Calculated properties

| formula | space group | case | method | calculated minimum vertical band gap [eV] | experiment |
|---|---|---|---|---|---|
| AlSb (aluminium antimonide) | F-43m | at a pressure of 0.5 GPa | BLYP+SOC | 1.141 | AlSb (zincblende, F-43m) at ambient pressure: smallest direct gap = 2.22 eV (298 K, electroreflectance) |
| wurtzite zinc monosulfide | P63mc | - | PBE+D3 | 2.237 | band gap = 3.91 eV (2H, 2 K, gap at Gamma) |
| Ge3Si3N8 | Imm2 | +1.5% biaxial strain parallel to (001) | LDA | 2.107 | - |
| rutile hafnium(IV) oxide | P42/mnm | [100] axis strained uniaxially by +1.2% | HSEsol | 5.498 | unstrained HfO2 (monoclinic, P21/c): smallest direct gap = 5.61 eV (powder, 300 K, diffuse reflectance) |